DFT results

niccolite (NiAs) (-2.4% equibiaxial strain in (0001), other strain components zero) was studied in PBE, where its mean distance to the nearest neighbour equals 2.412 Å, its shortest distance from Ni to its first shell of neighbours equals 2.412 Å and its longest distance from Ni to its first shell of neighbours equals 2.523 Å.
cubic Al4 La3 O12 Y1 (Im-3m) was studied in PBEsol, where its volume equals 11 Å³ per atom.
Within CHGNet 0.3.0 (machine-learned potential), tetragonal Nb2 P3 Ta1 (I4/mmm) (under 12 GPa pressure) is found to have a volume of 15 Å³ per atom.
tetragonal Ir1 Na4 O4 (I4/m) (under 15 GPa pressure) was studied in PBEsol, where its change in volume equals -15.72 %.
Within revPBE, Ba2CaWO6 (I4/m) is found to have a calculated band gap of 3.1 eV. In experiments on Ba2CaWO6 (I4/m), the optical gap is 3.6 eV (at room temperature, from the onset of optical absorption).
cubic Co4 Nb1 Ti1 (F-43m) (+0.75% (001) biaxial strain) was studied in LDA, where its magnetic moment equals 0.0 μB per atom.
Within HSE06@PBE, trigonal Hf1 S4 Sn1 (P-3m1) is found to have a calculated smallest direct gap of 2.516 eV.
Sn2SiGe7C10 (C2) was studied in PBE, where its electron effective mass equals 0.35 electron masses.
perovskite RbMnF3 (Pm-3m) (+2.4% equibiaxial strain in (001), other strain components zero) was studied in r2SCAN, where its magnetic moment equals 0.0 μB per atom.
Within PBE, wurtzite ZnTe (P63mc) is found to have a formation energy of -0.5 eV per atom. Experimentally, ZnTe (F-43m) has a formation enthalpy of -119.3 kJ/mol (298 K).
Within r2SCAN, rhombohedral Ge1 Sb2 Se4 (R3m) (remark: doubtful: the gap is so narrow that the bands may be inverted) is found to have an electron effective mass of 0.66 electron masses.
hexagonal Fe1 Ge1 Li1 O4 (P6222) was studied in PBE+U, where its magnetic moment equals 0.2 μB per atom.
Within rev-vdW-DF2, CdI2-type HfSe2 (ε_[11-20] = -1.5%, uniaxial) is found to have an energy relative to the unstrained cell of 2.146 meV/atom and a uniaxial stress, positive in tension of -1.864 GPa.
GaAlSb2 (Pm) (+1.6% uniaxial strain along [010], other dimensions held) was studied in PBEsol (remark: doubtful: the gap is so narrow that the bands may be inverted), where its electron effective mass equals 0.03 electron masses.
monoclinic In1 Te4 V1 (P2/m) (+1.5% (001) biaxial strain) was studied in PBE+D3(BJ), where its longest distance from Te to its first shell of neighbours equals 2.962 Å and its strain normal to the (001) plane equals -1.096 %.
Within LDA, cubic Pt1 Ru7 (Im-3m) (remark: doubtful) is found to have a density of states within about 0.2 eV of the Fermi level of 2.141 states/eV per atom.
rhombohedral Ag1 Br1 Cl1 Na1 (R3m) (+3% equibiaxial strain in (0001), other strain components zero) was studied in MACE-MPA-0 (machine-learned potential) (remark: without LO-TO splitting), where its highest zone-center phonon equals 139 cm⁻¹.
Within r2SCAN, orthorhombic Ir5 Pt1 W6 (Pmm2) (under 2.5 GPa pressure) is found to have a density of states within about 0.4 eV of the Fermi level of 0.540 states/eV per atom.
tetragonal LaC2 (I4/mmm) was studied in PBE, where its lowest optical phonon at the zone centre (negative if imaginary) equals 271.3 cm⁻¹.
Within rev-vdW-DF2, TaSnTe4 (P-6m2) is found to have a lattice constant a of 3.701 Å, a lattice constant c of 14.77 Å, a density of 7.677 g/cm³, a mean distance to the nearest neighbour of 2.945 Å, a shortest distance from Ta to its first shell of neighbours of 2.812 Å and a longest distance from Ta to its first shell of neighbours of 2.812 Å.
Within PBE, rhombohedral Cl1 Cs1 O3 (R3m) (-1.5% (11-20) biaxial strain) is found to have an energy relative to the unstrained cell of 1.066 meV/atom and a mean in-plane stress, positive in tension of -0.339 GPa.
Within MEAM (force field), tetragonal Co1 Mn1 Ni6 (P4/mmm) is found to have an elastic constant C44 of 109.8 GPa, a Poisson's ratio (Hill average) of 0.308, a longitudinal speed of sound in a polycrystal of 5.827 km/s, a transverse speed of sound in a polycrystal of 3.070 km/s and an elastic Debye temperature of 457.7 K.
TeSe3 (Cmmm) was studied in PBEsol, where its calculated band gap equals 0.0 eV.
Within PET-MAD-S 1.6 (machine-learned potential), rhombohedral Ga2 N1 Sb1 (R3m) is found to have a formation energy of 0.1 eV per atom.